Computed values

Task: estimate the DSH result for orthorhombic TiGeO4 (space group #65) (uniaxial strain ∥ [001]: +1.5%).
Answer: calculated energy gap 3.68 eV

Q: What does DFT-HSE06 give for Li2MgGeSe4 (space group I-4)?
A: The calculated energy gap is 3.09 eV.

Q: What does rev-vdW-DF2 give for monoclinic Rb2PdAsP (space group #11)?
A: The calculated energy gap is 0.80 eV.

Experimentally, Ga2AlN3 (alloy, P63mc) has a band gap of 4.09 eV (film, photoluminescence peak).
Task: estimate the DFT-PBEsol result for trigonal Ga2AlN3 (space group #156) (at 20 gigapascals).
Answer: calculated energy gap 2.88 eV

Q: What does BLYP give for monoclinic lead zirconate (space group #11)?
A: The calculated energy gap is 2.54 eV.

Q: What does GFN1-xTB (tight binding) give for tetragonal disilicon carbide (space group #119)?
A: The calculated energy gap is 0.37 eV.

When unstrained TiIr (phase not stated) is measured, the band gap is 0 eV (a metal, no gap).
Q: What does DFT-HSE06 give for orthorhombic TiIr (space group #65) (-0.75% equibiaxial strain in (001))?
A: The calculated energy gap is 0.00 eV.

Experiment gives unstrained MgB2 (P6/mmm) a band gap of 0 eV (a metal, no gap).
Q: What does SCAN+rVV10 give for hexagonal magnesium diboride (+1.5% shear deformation between [1-100] and [11-20])?
A: The calculated energy gap is 0.00 eV.

Task: estimate the DFT-HSE06 result for Sr4AsSbBr2 (space group P2/m).
Answer: calculated energy gap 1.67 eV

Q: What does DFT-HSE06 give for MgCd5Te6 (space group C222) (+3% shear strain between [010] and [001])?
A: The calculated energy gap is 1.70 eV.

Q: What does mBEEF give for tetragonal ScZrCoZn (space group #99) (+1.5% shear deformation between [001] and [100])?
A: The calculated energy gap is 0.00 eV.

Task: estimate the B1WC result for orthorhombic Ga4AlP4Sb (space group #44) (-3% equibiaxial strain in (001), other strain components zero).
Answer: calculated energy gap 1.15 eV

Q: What does HSEsol give for trigonal CaInVF6 (space group #149) (uniaxial strain ∥ [0001]: -1.5%)?
A: The calculated energy gap is 3.17 eV.

Task: estimate the HLE16 result for cubic HfIrBi (space group #216) (cell parameters taken from HfCoBi).
Answer: calculated energy gap 0.50 eV

Task: estimate the HSE12s+SOC result for trigonal ZrTaSnS6 (space group #156).
Answer: calculated energy gap 0.00 eV

Q: What does DFT-HSE06 give for Hf2Ti2P (space group P-3m1)?
A: The calculated energy gap is 0.00 eV.

Task: estimate the DD-r2SCANH result for inverse spinel magnesium orthotitanate (space group #74).
Answer: calculated energy gap 5.41 eV

Q: What does TPSSh give for rhombohedral Mg2Cd2S3Se (space group #160)?
A: The calculated energy gap is 2.13 eV.

Task: estimate the DFT-HSE06 result for ZrWIr6 (space group P-6m2) (on the lattice of TaWIr6).
Answer: calculated energy gap 0.00 eV

Q: What does DFT-r2SCAN give for tetragonal HfTaGe (space group #139)?
A: The calculated energy gap is 0.00 eV.

Q: What does DFT-PBEsol give for orthorhombic B4PAsSb2 (space group #25)?
A: The calculated energy gap is 0.15 eV.

Task: estimate the GW (G₀W₀@r2SCAN) result for trigonal ZrSiC2 (space group #156) (+2.4% equibiaxial strain in (0001), other strain components zero).
Answer: calculated energy gap 1.47 eV

Task: estimate the PBEsol+DMFT result for tetragonal La2NiAs2 (space group #139).
Answer: calculated energy gap 0.00 eV

Task: estimate the DFT-HSE06 result for trigonal CaSr2Sb2 (space group #164).
Answer: calculated energy gap 0.93 eV